Computed values

1. rhombohedral ordered CaMg0.5Zn1.5O3 (R3): SevenNet-0 (machine-learned potential) volume 14 Å3/atom
2. tetragonal FeNi (P4/nmm), +2% biaxial strain in (110), no Poisson relaxation: GGA-PBE average nearest-neighbor distance ⟨d_NN⟩ 2.521 Å, shortest Fe nearest-neighbour distance 2.521 Å, largest Fe–ligand distance in the first coordination shell 2.658 Å
3. SnTiO2 (R-3m): r²SCAN average electron speed at the Fermi level 4.472 10⁵ m/s
4. orthorhombic AlScYN3 (Imm2): GGA-PBE (remark: doubtful) mean electronic dielectric constant ε_∞ 9.129, static refractive index n(0) averaged over directions 3.021
5. indium nitride: PET-OMat-S (machine-learned potential) heat of formation 0.0 eV/atom [experiment: formation enthalpy = -4.8 kcal/mol (298 K)]
6. tetragonal ordered BaZr0.5Ti0.5O3 (P4mm), -1.5% isotropic strain within the (110) plane: PET-OMAD-S (machine-learned potential) volume 13 Å3/atom
7. orthorhombic aluminum niobate (Cmmm): GW (G0W0 from PBEsol) calculated smallest direct gap 2.994 eV
8. monoclinic ordered Ga0.5Al0.5 (Cm), under +2.25% shear between [001] and [010]: GGA-PBEsol density of states N(E) averaged over approximately E_F ± 0.2 eV 0.388 states/eV per atom, strain energy per atom 0.764 meV per atom, shear stress τ 0.608 GPa
9. Co2PtPd (Cmmm), -2% uniaxial strain along [001]: EAM (force field) uniaxial stress σ (positive in tension) -3.847 GPa
10. cubic CuCo (Pm-3m): GGA-PBEsol heat of formation 0.3 eV/atom
11. orthorhombic ZnHgCdS3 (Imm2), lattice fixed to that of CdHgZnSe3: GGA-PBEsol average nearest-neighbor distance ⟨d_NN⟩ 2.550 Å, ⟨d⟩ from the S site to its 4 NNs 2.582 Å
12. trigonal MoSSe (P-3m1), -4.5% biaxial strain in (0001), no Poisson relaxation: PBE+D3(BJ) strain energy per atom 66.72 meV per atom, average in-plane stress (tensile positive) -13.90 GPa
13. orthorhombic ordered Ge0.2Si0.8C (Imm2), under 4 GPa: CHGNet 0.3.0 (machine-learned potential) volume 11 Å3/atom
14. CoAl3 (P-6m2): MEAM (force field) (remark: without LO-TO splitting) ω_max(Γ) 313 cm-1
15. orthorhombic ordered Mo0.75W0.25Se2 (Imm2), +2.4% isotropic strain within the (010) plane: PBE+D3(BJ) calculated smallest direct gap 1.165 eV
16. monoclinic VAgO2F2 (P21/m): r²SCAN max. atomic spin moment m_s 0.000 μ_B
17. infinite-layer CuCaO2: PBEsol+D3(BJ) density of states N(E) averaged over approximately E_F ± 0.2 eV 0.172 states/eV per atom, average electron speed at the Fermi level 6.757 10⁵ m/s
18. rhombohedral ordered AlSe0.5S0.5 (R3m): PBEsol+D3(BJ) min. optical phonon freq. at Γ (imag. as negative) 71.30 cm-1
19. rhombohedral MnNi (R-3m): MACE-MPA-0 (machine-learned potential) volume 11 Å3/atom [experiment: MnNi (P4/mmm): volume = 11.89 Å³/atom (diffraction)]
20. rock salt tin antimonide, uniaxial [001] strain of -1%: r²SCAN min. optical phonon freq. at Γ (imag. as negative) 62.75 cm-1
21. Mg4As2Te (P-6m2), on the lattice of Mg4As2Se: GGA-PBEsol elastic stiffness c11 77.15 GPa, elastic stiffness c12 66.96 GPa, elastic stiffness c13 20.57 GPa, elastic stiffness c33 86.07 GPa, elastic stiffness c44 -25.15 GPa
22. MgZnHgTe3 (Imm2), +1% biaxial strain in the (001) plane: SevenNet-l3i5+D3(BJ) (machine-learned potential) volume 32 Å3/atom
23. tetragonal AuNaCl2 (P4/mmm), lattice fixed to that of NaAgCl2: GGA-PBE calculated band gap E_g 0.0 eV
24. hexagonal Ga2H3P3O9 (P63/m): MACE-MPA-0 (machine-learned potential) volume 12 Å3/atom [experiment: volume = 11.55 Å³/atom (diffraction)]
25. monoclinic Ta3CN2 (C2/m), uniaxial [100] strain of +0.5%: GGA-PBEsol density of states N(E) averaged over approximately E_F ± 0.4 eV 0.369 states/eV per atom, strain energy per atom 0.251 meV per atom, uniaxial stress σ (positive in tension) 1.708 GPa
26. hexagonal ordered Cd0.5Mg0.5Pt2 (P-6): SevenNet-0 (machine-learned potential) (remark: without LO-TO splitting) ω_max(Γ) 242 cm-1
27. trigonal AlGaInN3 (P3m1), -2.25% biaxial strain in (0001), no Poisson relaxation: DFT-LDA calculated band gap E_g 0.8 eV
28. trigonal Mo3TiN4 (P-3m1): LAK volume 10 Å3/atom
29. cubic Co4NbTi (F-43m), +0.75% isotropic strain within the (001) plane: GGA-PBE density ρ 8.290 g/cc, average nearest-neighbor distance ⟨d_NN⟩ 2.489 Å, shortest Nb nearest-neighbour distance 2.764 Å, largest Nb–ligand distance in the first coordination shell 2.904 Å, out-of-plane strain normal to (001) -0.649 %
30. trigonal ordered GaTe0.75Se0.25 (P3m1), +2.25% isotropic strain within the (0001) plane: HSE06@PBE (remark: doubtful: the gap is so narrow that the bands may be crossed or inverted) calculated band gap E_g 0.0 eV
31. AlInGa2Sb4 (P-4m2), -0.5% biaxial strain in the (100) plane: PET-MAD-S 1.6 (machine-learned potential) strain energy per atom 0.489 meV per atom, average in-plane stress (tensile positive) -0.500 GPa
32. monoclinic SnHfSr2O6 (C2/m): MACE-MPA-0 (machine-learned potential) heat of formation -3.0 eV/atom